First-principles data

| compound | space group | case | experiment | method | remark | result |
|---|---|---|---|---|---|---|
| cubic double perovskite MgSr2TeO6 | - | - | - | r2SCAN meta-GGA | doubtful | hole conductivity effective mass (directional harmonic mean) 1.128 m_e |
| GaAlAs2 | P-4m2 | on the lattice of GaAlP2 | - | GLLB-SC | - | theoretical band gap E_g 2.04 eV |
| HgZnO2 | Cmmm | +3.6% uniaxial strain along [100] | - | r2SCAN meta-GGA | - | cell volume per atom 15.4 Å3/atom |
| silicon-I | - | - | Poisson's ratio 0.27 (298 K), Vickers hardness 11.7 GPa (175 g load), longitudinal speed of sound 9.1 km/s, transverse speed of sound 5.84 km/s, Debye temperature 630 K (approximate, rounded value) | DFT-LDA | - | Poisson's ratio (Voigt–Reuss–Hill average) 0.223; estimated Vickers hardness (empirical correlation) 9.939 GPa; speed of sound (longitudinal, polycrystalline) 8.798 km s⁻¹; transverse elastic wave velocity in the polycrystal 5.256 km s⁻¹; Debye temperature from elastic constants 642.6 K |
| LaSc2S4Br | P4/mmm | - | - | r2SCAN meta-GGA | - | bulk modulus K 57 GPa |
| Sr2Pd2In | C2/c | +0.8% uniaxial strain along [001] | unstrained Sr2Pd2In (C2/c): volume 25.54 Å³/atom (diffraction) | DFT (PBE) | - | cell volume per atom 26.4 Å3/atom |
| KNaBi2O6 | R3 | - | - | SevenNet-0 (machine-learned potential) | - | elastic tensor component C44 15.00 GPa; Poisson's ratio (Voigt–Reuss–Hill average) 0.306; speed of sound (longitudinal, polycrystalline) 3.683 km s⁻¹; transverse elastic wave velocity in the polycrystal 1.947 km s⁻¹; Debye temperature from elastic constants 254.1 K |
| scandium oxychloride | P4/nmm | - | - | r2SCAN meta-GGA | - | total (electronic + ionic) dielectric constant 53.1 |
| Sc5InN6 | C2/m | -1% biaxial strain in the (100) plane | - | WC | - | theoretical band gap E_g 0.38 eV |
| Ag5CdAl2 | Pmm2 | - | - | PET-OMAD-S (machine-learned potential) | - | Hill shear modulus 35.56 GPa; isotropic Young's modulus in the Voigt–Reuss–Hill (VRH) scheme 95.65 GPa |
| LaYAl2O6 | P4/mmm | - | - | r2SCAN meta-GGA | - | hole conductivity effective mass (directional harmonic mean) 1.278 m_e |
| high tridymite (silica) | - | -1% biaxial strain in the (11-20) plane | unstrained SiO2 (P63/mmc): volume 15.23 Å³/atom (diffraction) | BKS (force field) | - | cell volume per atom 16.8 Å3/atom |
| barium disulfide | C2/c | +3% biaxial strain in the (001) plane | BaS2 (C2/c): optical gap 2.7 eV (give or take 0.1, taken as an indirect gap, at room temperature, from a Tauc plot of transmittance, on a polycrystalline film) | revPBE+D3(BJ) | - | theoretical band gap E_g 1.69 eV |
| L12 FeNi3 | Pm-3m | - | - | PET-OMat-S (machine-learned potential) | - | lowest ω_opt(Γ) (< 0 if imaginary) 202.1 cm⁻¹ |
| Bi3SbTe6 | Pm | - | - | r²SCAN+D3(BJ) | - | shortest center-to-vertex distance in the Sb coordination polyhedron 2.957 Å; d_max from Sb to its first coordination shell 3.246 Å |
| HfSiC2 | P3m1 | - | - | LAK | - | theoretical band gap E_g 1.44 eV |
| antiperovskite Ca3PbO | Pm-3m | +2% uniaxial strain along [110], other dimensions held | - | MACE-MPA-0 (machine-learned potential) | without LO-TO splitting | highest-frequency Γ mode without LO–TO splitting 251 cm⁻¹ |
| W2MoSi4Ge2 | C2 | -3.6% biaxial strain in the (001) plane | - | PET-OMAD-S (machine-learned potential) | - | strain energy 46.77 meV atom⁻¹; half-trace of the in-plane stress tensor (compression negative) -16.64 GPa |
| In2GaAlSb4 | P3m1 | - | - | PBE+D3(BJ) | doubtful: it includes the strain energy of another functional's geometry | formation energy per atom -0.03 eV/atom |
| Hf2GeSi3 | C2 | - | - | MS2 | - | N(E) within ~0.2 eV of E_F 0.295 states/eV per atom |
| AgAlSSe | Cc | - | - | PBEsol+D3(BJ) | - | effective mass of electrons 0.17 m_e |
| SiSn | P63mc | - | - | GFN1-xTB (tight binding) | - | cell volume per atom 27.5 Å3/atom |
| CaC2-type barium peroxide | - | - | - | GLLB-SC | - | theoretical band gap E_g 5.51 eV |
| SnWS4 | Imma | +0.5% biaxial strain in the (001) plane | - | DFT (PBE) | - | N(E) within ~0.4 eV of E_F 0.371 states/eV per atom; strain energy 0.265 meV atom⁻¹; half-trace of the in-plane stress tensor (compression negative) 0.348 GPa |
| CaBi2Pb | P4/mmm | -0.5% uniaxial strain along [100] | - | r2SCAN meta-GGA | - | cell length c 4.638 Å; crystallographic density D_x 9.004 g/cm3; average nearest-neighbour interatomic distance 3.455 Å; shortest center-to-vertex distance in the Bi coordination polyhedron 3.455 Å; d_max from Bi to its first coordination shell 3.637 Å; mean ε_trans 0.211 % |
| Ga4PAs2Sb | R3m | - | - | DFT (PBEsol) | - | formation energy per atom -0.24 eV/atom |
| lithium nitride | P6/mmm | +3% biaxial strain in the (10-10) plane | - | DFT (PBEsol) | - | strain energy 6.896 meV atom⁻¹; half-trace of the in-plane stress tensor (compression negative) 3.673 GPa |
| Sc6InSnC2 | Fm-3m | - | - | DFT (PBE) | - | lattice parameter along the a axis 9.072 Å; crystallographic density D_x 4.691 g/cm3; average nearest-neighbour interatomic distance 2.456 Å; shortest center-to-vertex distance in the Sc coordination polyhedron 2.268 Å; d_max from Sc to its first coordination shell 2.268 Å |
| B2NP | R3m | +2% biaxial strain in the (0001) plane, other dimensions held | - | DFT-LDA | - | lowest ω_opt(Γ) (< 0 if imaginary) 292.0 cm⁻¹ |
| Tb3Fe2Si7 | Cmmm | - | - | DFT (PBE) | - | cell volume per atom 16.9 Å3/atom |
| Ca5CdO6 | Cm | -1.5% uniaxial strain along [100] | - | DFT (PBEsol) | - | lattice parameter along the a axis 11.49 Å; b 3.994 Å; cell length c 8.256 Å; crystallographic density D_x 3.584 g/cm3; average nearest-neighbour interatomic distance 2.266 Å; shortest center-to-vertex distance in the Ca coordination polyhedron 2.258 Å |
| Ru3NiSi8 | Cmmm | - | - | DFT (PBEsol) | - | formation energy per atom -0.37 eV/atom |